Computed values

According to rev-vdW-DF2, MgCuO2 in P4mm has a density ρ of 4.901 g cm⁻³, an average nearest-neighbor distance of 1.988 Å, a cell parameter a of 3.764 Å, a c lattice constant of 2.867 Å and an average of the 4 shortest interatomic distances from the Cu site of 1.883 Å.
At the PBE level, InGaPSb in P3m1 shows a density ρ of 4.974 g cm⁻³, an average nearest-neighbor distance of 2.518 Å, a cell parameter a of 4.289 Å, a c lattice constant of 7.066 Å and an average of the 4 shortest interatomic distances from the P site of 2.561 Å.
At the PBE level, Pb2HgTe3 in Imm2 shows a density ρ of 8.008 g cm⁻³, an average nearest-neighbor distance of 3.057 Å, a cell parameter a of 4.679 Å, a lattice parameter b of 18.96 Å, a c lattice constant of 4.665 Å and an average of the 4 shortest interatomic distances from the Pb site of 3.224 Å.
When Cu2As (P4/nmm) is measured, a = 3.788, c = 5.942 Å (diffraction). At the PBEsol level, Cu2As in P4/nmm shows a density ρ of 8.120 g cm⁻³, an average nearest-neighbor distance of 2.454 Å, a cell parameter a of 3.751 Å, a c lattice constant of 5.872 Å and an avg. 1NN shell distance (Cu site) of 2.586 Å.
According to PBEsol, AlTiBi2O6 in P4/mmm has a density ρ of 8.594 g cm⁻³, an average nearest-neighbor distance of 2.067 Å, a cell parameter a of 5.420 Å, a c lattice constant of 3.873 Å and an average of the 12 shortest interatomic distances from the Bi site of 2.720 Å.
According to r2SCAN, Bi2Mg2Sr in P-3m1 has a density ρ of 5.752 g cm⁻³, an average nearest-neighbor distance of 3.038 Å, a cell parameter a of 4.809 Å, a c lattice constant of 7.989 Å and an average of the 6 shortest interatomic distances from the Sr site of 3.443 Å.
Experimentally, Se (hexagonal-rhombohedral, gray, P3121) at ambient pressure has a density of 4.8 g/cm³. At the PBE+D3(BJ) level, Se in Pmc2_1 (pressure: 1.5 GPa) shows a density ρ of 6.059 g cm⁻³, an average nearest-neighbor distance of 2.587 Å and a minimum distance from Se to any other atom of 2.587 Å.
At the PBE level, SnRuPb2O6 in P4/mmm shows a density ρ of 9.069 g cm⁻³, an average nearest-neighbor distance of 2.179 Å, a cell parameter a of 4.025 Å, a c lattice constant of 8.254 Å and an average of the 6 shortest interatomic distances from the Ru site of 2.015 Å.
According to PBEsol, Sn2CaBaO6 in P4/mmm has a density ρ of 6.274 g cm⁻³, an average nearest-neighbor distance of 2.192 Å, a cell parameter a of 4.075 Å, a c lattice constant of 8.141 Å and an average of the 12 shortest interatomic distances from the Ca site of 2.838 Å.
In the lab, Al (Fm-3m) shows a density of 2.7 g/cm³ (cast). At the PBE level, hexagonal close-packed Al shows a density ρ of 2.692 g cm⁻³, an average nearest-neighbor distance of 2.838 Å, a cell parameter a of 2.838 Å, a c lattice constant of 4.772 Å and an average of the 12 shortest interatomic distances from the Al site of 2.866 Å.
At the rev-vdW-DF2 level, TaMoSe2Te2 in P-6m2 shows a density ρ of 8.101 g cm⁻³, an average nearest-neighbor distance of 2.669 Å, a cell parameter a of 3.484 Å, a c lattice constant of 13.45 Å and an average of the 6 shortest interatomic distances from the Ta site of 2.615 Å.
At the PBEsol level, InB2N3 in P3m1 shows a density ρ of 5.706 g cm⁻³, an average nearest-neighbor distance of 1.623 Å, a cell parameter a of 2.847 Å, a c lattice constant of 14.80 Å and an average of the 4 shortest interatomic distances from the In site of 2.059 Å.
At the PBE level, VTi2HfS8 in P2 shows a density ρ of 3.762 g cm⁻³, an average nearest-neighbor distance of 2.321 Å, a cell parameter a of 6.329 Å, a lattice parameter b of 6.991 Å, a c lattice constant of 6.366 Å and an interaxial angle β in the conventional cell of 114.3 °.
According to PBEsol, Mn3PtNi8 in C2/m has a density ρ of 10.21 g cm⁻³, an average nearest-neighbor distance of 2.481 Å, a cell parameter a of 8.718 Å, a lattice parameter b of 5.032 Å, a c lattice constant of 6.152 Å and an interaxial angle β in the conventional cell of 90.11 °.
According to PBEsol, Sn3ZrO6 in P4/mmm has a density ρ of 6.565 g cm⁻³, an average nearest-neighbor distance of 2.203 Å, a cell parameter a of 4.111 Å, a c lattice constant of 8.134 Å and an average of the 6 shortest interatomic distances from the Zr site of 2.057 Å.
According to PBEsol, ordered GeSe0.2Te0.8 in R3m has a density ρ of 5.428 g cm⁻³, an average nearest-neighbor distance of 2.689 Å, a cell parameter a of 4.978 Å, a c lattice constant of 40.73 Å and an average of the 4 shortest interatomic distances from the Ge site of 2.828 Å.
According to PBE, Co3RuSi4 in R3 has a density ρ of 7.002 g cm⁻³, an average nearest-neighbor distance of 2.324 Å, a cell parameter a of 6.382 Å, a c lattice constant of 7.871 Å and an average of the 13 shortest interatomic distances from the Ru site of 2.612 Å.
According to r2SCAN, ordered Sn0.5Ge0.5 in P6_3mc has a density ρ of 5.530 g cm⁻³, an average nearest-neighbor distance of 2.649 Å, a cell parameter a of 4.317 Å, a c lattice constant of 7.119 Å and a minimum distance from Sn to any other atom of 2.649 Å.
According to PBEsol, In2NAs in P-4m2 has a density ρ of 6.310 g cm⁻³, an average nearest-neighbor distance of 2.356 Å, a cell parameter a of 3.962 Å, a c lattice constant of 10.68 Å and an average of the 4 shortest interatomic distances from the N site of 2.231 Å.
Experiment gives HoSb (Fm-3m) a = 6.13 Å (NaCl type). According to PBEsol, NaCl-type HoSb has a density ρ of 8.274 g cm⁻³, an average nearest-neighbor distance of 3.064 Å, a cell parameter a of 6.128 Å and an average of the 6 shortest interatomic distances from the Sb site of 3.064 Å.
At the LDA level, Al5TaC4Si2 in P-3m1 shows a density ρ of 4.903 g cm⁻³, an average nearest-neighbor distance of 2.160 Å, a cell parameter a of 3.034 Å, a c lattice constant of 17.84 Å and an avg. 1NN shell distance (Al site) of 2.057 Å.
According to PBEsol, ZrAl2SrO6 in R32 has a density ρ of 5.357 g cm⁻³, an average nearest-neighbor distance of 1.956 Å, a cell parameter a of 5.262 Å, a c lattice constant of 12.75 Å and an average of the 12 shortest interatomic distances from the Sr site of 2.652 Å.
According to PBEsol, PtSr2TeO6 in I4/m has a density ρ of 7.386 g cm⁻³, an average nearest-neighbor distance of 2.154 Å, a cell parameter a of 5.683 Å, a c lattice constant of 8.268 Å and an average of the 6 shortest interatomic distances from the Pt site of 2.042 Å.
When Ge (Ia-3) is measured, the density is 5846 kg/m³ (δ, cubic, metastable, decompressed from high pressure) and a = 6.932 Å. At the PBE level, Ge in Ia-3 shows a density ρ of 5.489 g cm⁻³, an average nearest-neighbor distance of 2.477 Å, a cell parameter a of 7.058 Å and a minimum distance from Ge to any other atom of 2.477 Å.